Formula; Symmetry; Case; Functional; Remark; Ionization potential (IP) [eV]; observed
Sb2S2Te; R-3m, no. 166; 2D sheet, 1 layer; PBEsol+D3; -; 5.88; -
ordered CdS0.75Te0.25 (0 1 0) surface; Cm, no. 8; 4.2 Å film; DFT-HSE06; -; 6.51; -
Mg2BaAs2 (1 0 0) surface; I4/mmm, no. 139; 4.3 Å film; HISS+SOC; -; 4.23; -
VIn2O5 (0 0 1) surface; Cmcm, no. 63; 15.4 Å film; DFT-r2SCAN; -; 5.29; -
CaPb2Br6; C2/m; sheet, 2 layers; DFT-HSE06; -; 7.55; -
CoC4N2H4Cl2; -; 2D sheet; DFT-PBEsol; doubtful; 4.16; -
ZnBeTe2 (0 1 0) surface; Pna2_1, no. 33; 4.1 Å film; DFT-HSE06; -; 6.31; -
ordered W0.5Mo0.5S1.5Te0.5; Pm, no. 6; 2D sheet, 2 layers; r²SCAN+D3(BJ); -; 5.92; -
ceria (CeO2); Fm-3m, no. 225; (1 1 1) facet, 9.3 Å film; HSEsol; -; 7.29; CeO2 (Fm-3m): ionisation energy 7.55 eV (film, (111) face, photoelectron spectroscopy)
ordered ZnS0.4Te0.6 (1 0 0) surface; I-4m2, no. 119; 8.2 Å film; DFT-r2SCAN; -; 5.38; -
Li4CuNBr2; Immm; (100) surface, 7.3 Å film; r²SCAN+D4; -; 3.55; -
Sn3Si6C (0 1 0) surface; Imm2, no. 44; 3.9 Å film; optB88-vdW; -; 4.84; -
vacancy-ordered double perovskite PdRb2I6 (1 1 1) surface; -; 6.4 Å film; DFT-PBEsol; -; 5.44; -
Sb2STe2; P2/m; sheet, 3 layers; HSE06+D3; -; 5.22; -
CuPdBiSe3; P212121; (010) surface, 11.9 Å film; DFT-PBEsol; -; 5.12; -
CuMgP (1 1 0) surface; F-43m, no. 216; 10.2 Å film; r²SCAN+D4; -; 3.90; -
InYI6; C2, no. 5; 2D sheet, 2 layers; r²SCAN+D3(BJ); -; 6.72; -
NiCl2; P63mc; sheet, 3 layers; r²SCAN+rVV10; -; 7.25; -
Sn2Ge3S2Se3; Cm; (010) surface, 5.9 Å film; DFT-PBEsol; -; 4.63; -
Ca2SF2; -; film, in (11-20) orientation,, about 10 Å thick (on the ordered crystal's own axes); DFT-PBEsol; -; 4.63; -
Rb2AuCuTe2; -; (100) film, about 8 Å thick (on the ordered crystal's own axes), with Tl for the outermost Rb; TASK; -; 4.58; -
ordered Ga0.6Al0.4P0.8Sb0.2 (0 1 0) surface; Imm2, no. 44; 7.9 Å film; DFT-HSE06; -; 5.17; -
LuCsTe2 (11-20) surface; R-3m, no. 166; 4.4 Å film; DFT-HSE06; -; 5.21; -
ZnBeMgTe3 (11-20) surface; P3m1, no. 156; 8.5 Å film; r²SCAN+D3(BJ); -; 5.72; -
ordered GaP0.75Sb0.25 (0 1 0) surface; Cm, no. 8; 4.0 Å film; AM05; -; 5.19; -
CsBr2 (1 0 0) surface; I4/mmm, no. 139; 12.2 Å film; HLE17; -; 6.45; -
CoCu2Br4 (1 0 1) surface; I-42m, no. 121; 14.8 Å film; HISS; -; 7.15; -
In3SeF7; -; sheet; DFT-HSE06; doubtful; 8.32; -
GaAlNP; P3m1; (11-20) surface, 3.5 Å film; DFT-PBEsol; -; 5.67; -
ordered PbS0.25Se0.75 (0 1 0) surface; C2/m, no. 12; 4.3 Å film; DFT-HSE06; -; 5.19; -
Ca4FeO5; I4/m; (100) surface, 7.3 Å film; DFT-HSE06; -; 2.94; -
TlHgKTe (1 1 0) surface; F-43m, no. 216; 11.3 Å film; TASK; doubtful: the cells may differ in a second way, such as a distortion that only some of them made, so their differences needn't come from the stated change; 3.68; -